DFT results

SrCaAl₂Si₂N₆ (P1, no. 1) by HSE06 with spin-orbit coupling => HSE06 spin splitting at the conduction band minimum 0.000 meV, HSE06 band gap including spin-orbit coupling 4.63 eV, HSE06 spin splitting at the valence band maximum 2 meV, linear spin-splitting coefficient at the conduction band minimum (HSE06) 0.02 eV Å, HSE06 lowest direct band gap minus fundamental band gap, both including spin–orbit coupling 0.00 eV, valley splitting at the valence band maximum (HSE06) 0.000 meV
Ba₃Ge₆O₉N₄ (P3, no. 143) by DFT-r2SCAN => incompressibility 76 GPa
YSb₃S₆ (P2₁/m, no. 11) by strained cells' stresses (r²SCAN+rVV10) => AMSET input longitudinal modulus 62 GPa
Ir₇Pt (Fm3̄m, no. 225) by r²SCAN+rVV10 => E_f 0.05 eV per atom
Ba3In2N4 (Pnna) by DFT-HSE06 => E_f -0.27 eV per atom
MgIn₂GeN₄ (Pmn2₁, no. 31), temperature: 300, bands: hse06, carriers: holes, doping: 19 by AMSET without the carriers' screening of phonons (r²SCAN's bands fitted to HSE06's, with spin-orbit coupling) => p-type Seebeck coefficient S (10¹⁹ cm⁻³, 300 K, AMSET) 380 μV/K, maximum p-type power factor at 300 K from AMSET 9.4 μW/(cm K²), maximum p-type power factor along the best axis at 300 K from AMSET 11.0 μW/(cm K²), best-to-worst-axis S²σ ratio at 300 K from AMSET, at the hole concentration that maximises the best-axis S²σ 1.5, figure of merit zT at 300 K and optimal hole doping, using an assumed value of κl 0.23
ScNiCu (Cmcm, no. 63) by isotropic Eliashberg theory in r²SCAN => isotropic Eliashberg Tc 0.0 K
RbAlS3 (Cc) by DFT-r2SCAN => incompressibility 16 GPa
TbAg3Te3 (R-3) by r²SCAN+rVV10 (remark: 4f moments left out) => magnetic moment 0.00 μ_B/atom
monoclinic wolframite scandium orthoniobate, (110) slab by DFT-r2SCAN => surface energy 1.24 J/m2
SiS₂ (silicon(IV) sulfide) (Fdd2, no. 43) by HSE06+D3 => calculated min. direct gap 4.34 eV, ρ 2.26 g/cm³, energy above the convex hull of competing phases 18 meV per atom [lab value: SiS2 (orthorhombic, Ibam): density 2.02 g/cm³]
DyScSb (P4/nmm, no. 129) by DFT-r2SCAN (remark: 4f levels left out) => calculated Eg 0.00 eV
La₄Pt₃Te (Cmcm, no. 63) by r²SCAN+rVV10 => incompressibility 77 GPa
BaLa₂O₄ (Pnma, no. 62), (001) slab by DFT-r2SCAN => surface energy 0.66 J/m2
Hf₃ZrN₄ (Pm3̄m, no. 221) by DFT-r2SCAN => average volume per atom 11.7 Å^3/atom
LaI2 (I4/mmm) by vdW-DF3-opt2 => E_f -1.47 eV per atom
α-lithium aluminium oxide by DFT-HSE06 (remark: without LO-TO splitting) => top zone-centre optical mode 736 1/cm
trigonal tellurium, (101̄0) slab by r²SCAN+rVV10 => surface energy 0.23 J/m2
A15 Nb₃Ir by DFT-r2SCAN => average volume per atom 17.1 Å^3/atom [lab value: volume 16.89 Å³/atom (diffraction)]
monoclinic hafnium(IV) oxide by QSGW with the vertex => bandgap Eg (QSGW + vertex) 6.94 eV, lowest direct QP bandgap (QSGW incl. vertex correction) 7.02 eV [lab value: band gap 5.8 eV (monoclinic), smallest direct gap 5.61 eV (monoclinic, powder, 300 K, diffuse reflectance)]
padmaite (BiPdSe), (110) slab by r²SCAN+rVV10 => surface energy 0.90 J/m2
MgZn₃Te₄ (I4̄2m, no. 121) by r²SCAN+rVV10 => lattice contribution to the thermal conductivity at 300 K, maximized over direction (Boltzmann equation, r2SCAN functional) 12.97 W/mK
MgHgSn₂As₄ (I4̄, no. 82) by DFT-r2SCAN => magnetic moment 0.00 μ_B/atom
Mg₂SnSiN₄ (I4̄2m, no. 121) by DFT-r2SCAN => average volume per atom 12.1 Å^3/atom
ZrCuSiAs-type LaZnAsO (P4/nmm), temperature: 300, bands: hse06, carriers: electrons, doping: 19 by AMSET (r²SCAN's bands fitted to HSE06's, without spin-orbit coupling) => AMSET electron drift mobility at T = 300 K 127 cm²/Vs, electron mobility μe at 300 K along the second-highest-mobility axis (AMSET) 174 cm²/Vs, relative contribution of polar optical phonons to electron scattering in the pure crystal at 300 K 97 %, polar optical phonon scattering rate of electrons in the pure crystal at 300 K 53.9 per ps, electron mobility at n = 10¹⁹ cm⁻³ and 300 K (AMSET) 168 cm²/Vs, n-type electrical conductivity from AMSET at a carrier density of 10¹⁹ cm⁻³ and T = 300 K 270 S/cm
BeGeN₂ (Pna2₁, no. 33), (100) slab by r²SCAN+U => surface energy 2.19 J/m2
PtSi3P2 (P1) by HSE06 with spin-orbit coupling where it matters, averaged at 300 K, over all directions => HSE06 mean hole effective mass mh* 0.38 m_e
Zn₂BeO₃ (Imm2, no. 44) by r²SCAN+rVV10 => lattice contribution to the thermal conductivity at 300 K, maximized over direction (Boltzmann equation, r2SCAN functional) 26.91 W/mK
ScRuGe (P6̄2m, no. 189) by DFT-r2SCAN => incompressibility 160 GPa
K2HgSiTe4 (I-42m) by DFT-HSE06 => calculated Eg 1.48 eV
NaHgIn₄ (Cmmm, no. 65), (151) slab by DFT-r2SCAN => work function φ 3.65 eV
La₃GaO₆ (Cmc2₁, no. 36) by DFT-r2SCAN => ε_elec from r2SCAN 4.03